[r2SCAN+D3(BJ)-ATM] Cl2PoTe [#12]: alloy formation enthalpy from the C2/m parent compounds PoCl and TeCl = -4.655 meV per atom
[HSE06] CdO2Sr [#166]: calculated smallest valence-to-conduction band gap at the same k-point = 3.628 eV
[PBEsol] In2MnS2Se2 [#1], on the lattice of MnGa2S2Se2: highest spin moment of any atom = 3.970 μ_B
[r2SCAN+rVV10] Cd4Se4SnTe [#160]: D_calc = 6.922 g/cm^3, average nearest-neighbor distance = 2.863 Å, lattice constant a = 4.094 Å, cell length c = 50.18 Å, avg. NN distance at the Cd site (6 neighbors) = 2.870 Å
[PBEsol] AuCuPd2V6 [#38], -1% uniaxial strain along [001] (remark: without LO-TO splitting): highest-frequency Γ mode without LO–TO splitting = 318 cm^-1
[PBEsol] AlMoN2 [#156]: ΘD (elastic) = 557.8 K
[r2SCAN] InGa3As2Sb2 [R3m], -3% biaxial strain in the (11-20) plane: lattice constant a = 4.176 Å, cell length c = 40.63 Å, D_calc = 5.679 g/cm^3, average nearest-neighbor distance = 2.505 Å, minimum first-shell distance around As = 2.413 Å, longest As–neighbour distance in the first coordination sphere = 2.553 Å
[LDA] PtRhSc2 [#123]: cell volume per atom = 16.3 A^3/atom
[PBEsol+D3(BJ)] B2C2Ca [#140]: calculated smallest valence-to-conduction band gap at the same k-point = 0.764 eV
[PBEsol+DMFT] Ti4MoCu3 [P4/mmm]: highest long-lived on-site d-electron moment in the paramagnetic (PM) phase = 0.577 μ_B, largest equal-time local magnetic moment of any d shell = 1.740 μ_B, effective mass enhancement = 1.413
[rVV10] PtS3TeZr [#156]: bulk modulus B = 41 GPa
[EAM (force field)] TaW2Mo [C2/m]: lowest Γ-point phonon frequency excluding acoustic modes (imaginary reported as negative) = 105.7 cm^-1
[r2SCAN+D3(BJ)] ordered AlGaTe0.5S0.5Se2 [#6]: cell volume per atom = 23.3 A^3/atom
[PBEsol] ordered AlAs0.5Sb0.5 [#115]: speed of sound (shear waves, polycrystal) = 2.880 km s⁻¹, ΘD (elastic) = 322.1 K
[PET-OMAD-S (machine-learned potential)] IrGe [R-3m]: bulk modulus B = 181 GPa
[PBEsol] ilmenite-type O3TiZn [#148], +1.2% biaxial strain in the (0001) plane: strain-induced change in total energy = 3.698 meV per atom, mean in-plane normal stress in the tension-positive convention = 4.787 GPa
[MS-B86bl] VCrSe2 [P-4m2]: N(E) within ~0.4 eV of EF = 0.264 states/eV per atom
[PBEsol] ordered PtGe0.5Si0.5 [#31], on the lattice of Ni2GeSi: intrinsic resistivity at 300 K = 12.9 μΩ·cm
[r2SCAN] CaF6Ni [#148], +4.5% uniaxial strain along [1-100]: lowest Γ-point phonon frequency excluding acoustic modes (imaginary reported as negative) = 110.5 cm^-1, ε∞ (isotropic average) = 2.671, zero-frequency electronic refractive index (directional average) = 1.634
[r2SCAN] AgK3Se4Zn2 [#8]: D_calc = 4.076 g/cm^3, average nearest-neighbor distance = 2.717 Å, lattice constant a = 13.95 Å, b lattice parameter = 6.438 Å, cell length c = 6.960 Å, β angle of the conventional unit cell = 118.9 deg
[r2SCAN] ordered Ta0.75Nb0.25Pd2 [#12]: mean Ta–neighbor distance (12 nearest neighbors) = 2.801 Å, mean Nb–neighbor distance (12 nearest neighbors) = 2.802 Å
[OFR2] InLi2 [#139]: N(E) within ~0.2 eV of EF = 0.252 states/eV per atom, avg. Fermi velocity vF = 10.16 10⁵ m/s
[HSE06] CdZn4Se5 [R3m], -2.25% biaxial strain in the (0001) plane, other dimensions held: calculated smallest valence-to-conduction band gap at the same k-point = 1.952 eV, strain-induced change in total energy = 11.12 meV per atom, mean in-plane normal stress in the tension-positive convention = -3.426 GPa [observed: Cd0.2Zn0.8Se (alloy, zincblende, F-43m): band gap = 2.37 eV (film, 300 K, spectroscopic ellipsometry)]
[PET-OMAD-S+D3(BJ) (machine-learned potential)] MgHg2Zn3Te6 [P3m1]: ΔEf = -0.27 eV/atom
[PET-OMAD-S+D3(BJ) (machine-learned potential)] beta-Ga2Se3, +1.6% biaxial strain in the (001) plane, other dimensions held: strain-induced change in total energy = 3.301 meV per atom, mean in-plane normal stress in the tension-positive convention = 1.380 GPa
[Stillinger-Weber (force field)] Se2TeZn3 [#44]: bulk modulus B = 75 GPa
[r2SCAN] Ta3Ru4Cu [Pmmm], +1.5% uniaxial strain along [001]: calculated electronic band gap = 0.00 eV
[r2SCAN] CuSScSe [#156]: cell volume per atom = 19.8 A^3/atom
[PBEsol] B2PAs [I-42d], -4.5% uniaxial strain along [110]: strain-induced change in total energy = 29.62 meV per atom, uniaxial stress σ (positive in tension) = -17.46 GPa
[HSE06] Ag3KSe4Zr [#215], +1.6% uniaxial strain along [110], other dimensions held (remark: without LO-TO splitting): highest-frequency Γ mode without LO–TO splitting = 281 cm^-1
[r2SCAN] Al2N3Sc [#36]: cell volume per atom = 11.5 A^3/atom
[LDA] stannite-type Ag2S4SnZn, +1% biaxial strain in the (110) plane: lowest Γ-point phonon frequency excluding acoustic modes (imaginary reported as negative) = 47.93 cm^-1